Calculated properties

We ran r2SCAN on cubic TiCr3N4 in Pm-3m (remark: not the ground state) and found that its net magnetic moment is 1.05 μB/atom.
When Sn7Se5Te2 in R-3m (+2.25% shear strain between [11-20] and [0001]) is calculated with rev-vdW-DF2, the energy relative to the unstrained cell is 2.045 meV/atom and the shear stress is 0.977 GPa.
When orthorhombic Pd9AlIn2 in Immm (biaxially strained by +1.6% in the (001) plane) is calculated with HSEsol, the density of states within about 0.4 eV of the Fermi level is 0.286 states/eV per atom, the energy relative to the unstrained cell is 4.364 meV/atom and the mean in-plane stress, positive in tension is 2.536 GPa.
When trigonal PtVTe3S in P3m1 is calculated with r2SCAN+D3(BJ), the calculated band gap is 0.00 eV.
When tetragonal CaZrIr2 in P4/mmm (biaxially strained by -4.5% in the (001) plane) is calculated with PBEsol, the energy relative to the unstrained cell is 56.26 meV/atom and the mean in-plane stress, positive in tension is -10.78 GPa.
We ran LDA on monoclinic Na2Li2SnO4 in C2/m (uniaxial strain ε = +3% along [100]) and found that its volume is 11.8 Å³/atom.
We ran optB86b-vdW on BiSbSTeSe in Cm (remark: doubtful: it includes the strain energy of another functional's geometry) and found that its energy of mixing from BiSbSTe2 and BiSbSSe2 in the Cm structure is -8.579 meV/atom.
When hexagonal HfTiOS in P63mc is calculated with r2SCAN+SOC, the volume is 13.1 Å³/atom.
We ran HISS on monoclinic Cs4AuCuAs2 in C2/m (uniaxial strain ε = +0.75% along [100]) and found that its calculated band gap is 1.70 eV.
We ran MS-B86bl on cubic Zn2Ge in Fm-3m and found that its density of states within about 0.2 eV of the Fermi level is 0.212 states/eV per atom and its mean Fermi velocity is 10.56 10⁵ m/s.
We ran PBEsol on monoclinic Cu2ZrSe3 in C2/m and found that its shear modulus (Hill average) is 23.75 GPa, its Young's modulus (Hill average) is 62.15 GPa, its highest zone-centre vibration of the computed cell is 273.4 cm⁻¹, its Poisson's ratio (Hill average) is 0.308, its longitudinal speed of sound in a polycrystal is 3.718 km/s and its transverse speed of sound in a polycrystal is 1.958 km/s.
When PtSSe in P-3m1 is calculated with HSE06+D3(BJ) (remark: doubtful: it relaxed to a cell whose proportions differ from the given one's by over 8%), the density of states within about 0.2 eV of the Fermi level is 0.062 states/eV per atom.
When ScRhTe in F-43m (+2.25% biaxial strain in the (001) plane) is calculated with optB86b-vdW, the lowest optical phonon at the zone centre (negative if imaginary) is 158.2 cm⁻¹.
When Ga3NP2 in Imm2 (-0.8% biaxial strain in the (001) plane) is calculated with PBEsol, the longest distance from Ga to its first shell of neighbours is 2.339 Å and the strain normal to the (001) plane is 0.808 %.
When cubic Cs2VMnF6 in Fm-3m is calculated with PBEsol, the net magnetic moment is 0.20 μB/atom.
We ran HLE16 on ZnTe in F-43m (+3% shear strain between [001] and [110]) and found that its mean electronic relative permittivity is 6.381 and its long-wavelength refractive index (mean over directions) is 2.526. Experimentally, unstrained ZnTe (F-43m) has an electronic permittivity of 7.28. Experimentally, unstrained ZnTe (zincblende, F-43m) has a refractive index of 2.72 (at 2870 nm).
We ran r2SCAN+SOC on HgTl2SnI4 in C2/m (remark: doubtful) and found that its hole mass (harmonic mean over directions) is 0.560 m_e.
We ran PBEsol on LaInSi2 in P-3m1 (-4.5% biaxial strain in the (11-20) plane, other dimensions held) and found that its density of states within about 0.2 eV of the Fermi level is 0.290 states/eV per atom, its energy relative to the unstrained cell is 54.27 meV/atom and its mean in-plane stress, positive in tension is -9.378 GPa.
We ran PBEsol on VAu5 in P4/mmm (remark: not the ground state; doubtful) and found that its lowest optical phonon at the zone centre (negative if imaginary) is 38.54 cm⁻¹.
When trigonal AuB in P-3m1 is calculated with HSE06, the calculated band gap is 0.00 eV.
We ran rSCAN on BaNiZnAs2 in I-4m2 and found that its density of states within about 0.2 eV of the Fermi level is 0.594 states/eV per atom.
When monoclinic Sr2TiPbO6 in C2/m is calculated with MACE-MPA-0 (machine-learned potential), the formation energy is -2.55 eV/atom.
We ran HISS on α-tin monosulfide (uniaxial strain ε = +2% along [001]) and found that its calculated band gap is 1.56 eV. As measured, unstrained SnS (Pnma) has a band gap of 1.01 eV (powder, diffuse reflectance spectroscopy).
When tetragonal MgCaTe2 in P4/mmm is calculated with LDA (remark: without LO-TO splitting), the highest zone-center phonon frequency is 203 cm-1.